Simulation summary

Calculations on SrLu$_{2}$Se$_{4}$ (Fd$\bar{3}$m, No. 227) with r2SCAN yield an ε$_{s}$ of 12.

Calculations on SnP2 (Pa-3) with LAK yield a DOS near E$_{F}$ (about ±0.4 eV) of 0.126 states/eV per atom.

With r2SCAN, we obtain for Co$_{2}$FePb (Fm$\bar{3}$m, No. 225) a min. optical phonon freq. at Γ (imag. as negative) of 154.0 1/cm.

In experiments on In0.25Ga0.75N (alloy, P63mc), the thermal conductivity is 2.8 W/(m K) (film, 608 nm, 295 K, time-domain thermoreflectance). With r2SCAN, we obtain for InGa3N4 (P3m1) a min. optical phonon freq. at Γ (imag. as negative) of 78.65 1/cm, a lattice thermal conductivity at room temperature, averaged over x, y and z of 85.44 W/mK, an in-plane (⊥ c) lattice thermal conductivity at room temperature of 99.53 W/mK and a lattice thermal conductivity (κ$_{xx}$ + κ$_{yy}$ + κ$_{zz}$)/3 at room temperature with one isotope per element of 96.29 W/mK.

With PBEsol, we obtain for MgYPdRh (F$\bar{4}$3m, No. 216) a bulk modulus B of 111 GPa.

Calculations on Pb2AlNbO6 (P4/mmm) with r²SCAN+rVV10 yield an E$_{form}$ of -2.4 eV atom⁻¹.

Calculations on CdZn$_{2}$S$_{2}$Te (P3m1, No. 156) with r2SCAN yield an effective mass of electrons of 0.15 m_0.

Calculations on Lu$_{2}$SiSe (R$\bar{3}$m, No. 166) with r²SCAN+D3(BJ)-ATM yield a calculated E$_{g}$ of 0.0 eV.

Calculations on ScCo$_{4}$Au (F$\bar{4}$3m, No. 216) with PBEsol yield a largest local magnetic moment (spin contribution) of 1.505 μB, a ν (Hill average) of 0.319, a polycrystalline P-wave velocity of 5.289 km s⁻¹, a transverse sound velocity v$_{t}$ of the polycrystalline aggregate of 2.730 km s⁻¹ and an elastic Debye temperature θ$_{D}$ of 388.8 K.

With MACE-MPA-0 (machine-learned potential), we obtain for Y$_{2}$ZnGa (P4/mmm, No. 123) a bulk modulus B of 65 GPa.

With PBEsol, we obtain for Pd3CuSn2 (P4/mmm) a DOS near E$_{F}$ (about ±0.2 eV) of 0.452 states/eV per atom, a Hill shear modulus of 17.22 GPa, a Young's modulus (Voigt–Reuss–Hill average) of 49.67 GPa, an elastic modulus C$_{11}$ of 146.6 GPa, an elastic modulus C$_{12}$ of 141.6 GPa and an elastic modulus C$_{13}$ of 131.8 GPa.

With HSE06, we obtain for HgZn$_{3}$Se$_{4}$ (P$\bar{4}$3m, No. 215) (lattice fixed to that of HgZn$_{3}$S$_{4}$) (remark: without LO-TO splitting) a highest optical phonon frequency at Γ of 269 1/cm.

With B1WC, we obtain for Sr2SBr2 (R-3m) a calculated E$_{g}$^dir of 5.051 eV.

With r2SCAN, we obtain for WO$_{3}$ (P$\bar{4}$2$_{1}$m, No. 113) (-2.25% (100) biaxial strain) (remark: without LO-TO splitting) a highest optical phonon frequency at Γ of 1051 1/cm.

With PBEsol, we obtain for Sc2InY2N5 (C2/m) (remark: without LO-TO splitting) a highest optical phonon frequency at Γ of 587 1/cm.

With PBEsol, we obtain for Mg$_{2}$Zr$_{2}$Li (I4/mmm, No. 139) a volume per atom of 20 Å3/atom.

Calculations on LaZrAs (P4/nmm) with HSE06 yield a volume per atom of 25 Å3/atom.

With HSE06, we obtain for ScTiSnN (P6$_{3}$mc, No. 186) a calculated E$_{g}$ of 0.0 eV.

With r²SCANh, we obtain for Sn$_{3}$Ge$_{2}$Si (Imm2, No. 44) a calculated E$_{g}$ of 0.5 eV.

With PBEsol, we obtain for A15 V$_{3}$Pd a DOS near E$_{F}$ (about ±0.4 eV) of 1.335 states/eV per atom, a Hill shear modulus of 84.62 GPa, a Young's modulus (Voigt–Reuss–Hill average) of 224.5 GPa, an elastic modulus C$_{11}$ of 379.4 GPa, an elastic modulus C$_{12}$ of 134.1 GPa and an elastic modulus C$_{44}$ of 65.74 GPa.

With PET-OMat-S (machine-learned potential), we obtain for YAlSi (Cmcm, No. 63) an E$_{form}$ of -0.5 eV atom⁻¹.

Calculations on CaMoSe4 (I41/a, No. 88) (on the lattice of SrMoSe4) with HSE06 yield a calculated E$_{g}$ of 0.8 eV.

With WC, we obtain for Sc$_{3}$ZrN$_{4}$ (Cmmm, No. 65) a calculated E$_{g}$ of 0.0 eV.

Calculations on Au$_{2}$SnSb (R$\bar{3}$m, No. 166) (-1.5% (11$\bar{2}$0) biaxial strain) with HSE06 yield a DOS near E$_{F}$ (about ±0.2 eV) of 0.396 states/eV per atom and a Fermi-surface average of v$_{F}$ of 11.21 10⁵ m/s.

Calculations on K2CoO2F (P-3m1) with r2SCAN yield a volume per atom of 13 Å3/atom.

With LDA, we obtain for Cd$_{3}$HgS$_{2}$Te$_{2}$ (P3m1, No. 156) (under uniaxial strain of +2% in the [0001] direction) an elastic strain energy of 2.302 meV per atom and a uniaxial tensile stress (negative in compression) of 1.300 GPa.

With r²SCAN+SOC, we obtain for SbRh3 (Pm-3m) a DOS near E$_{F}$ (about ±0.2 eV) of 0.467 states/eV per atom and a Fermi-surface average of v$_{F}$ of 3.659 10⁵ m/s.

With PBEsol, we obtain for TaPd2P2 (P-3m1) (on the lattice of ZrPd2P2) a ρλ product along [001] of 10.81 10⁻¹⁶ Ω m².

With PBEsol+SOC, we obtain for Sr4PtAu (P4/mmm) a DOS near E$_{F}$ (about ±0.2 eV) of 0.647 states/eV per atom.

Calculations on Ga$_{3}$PAsSb (Cm, No. 8) with r2SCAN yield a min. optical phonon freq. at Γ (imag. as negative) of 68.97 1/cm, a lattice thermal conductivity at room temperature, averaged over x, y and z of 25.30 W/mK and a lattice thermal conductivity (κ$_{xx}$ + κ$_{yy}$ + κ$_{zz}$)/3 at room temperature with one isotope per element of 25.96 W/mK.

With rev-vdW-DF2, we obtain for Li$_{2}$InGaSe$_{4}$ (I$\bar{4}$, No. 82) ([001] axis strained by +3%, remaining dimensions unchanged) an elastic strain energy of 3.375 meV per atom and a uniaxial tensile stress (negative in compression) of 1.455 GPa.

With MACE-MPA-0 (machine-learned potential), we obtain for MgZnSe$_{2}$ (P3m1, No. 156) (under uniaxial strain of -1% in the [0001] direction) a volume per atom of 25 Å3/atom.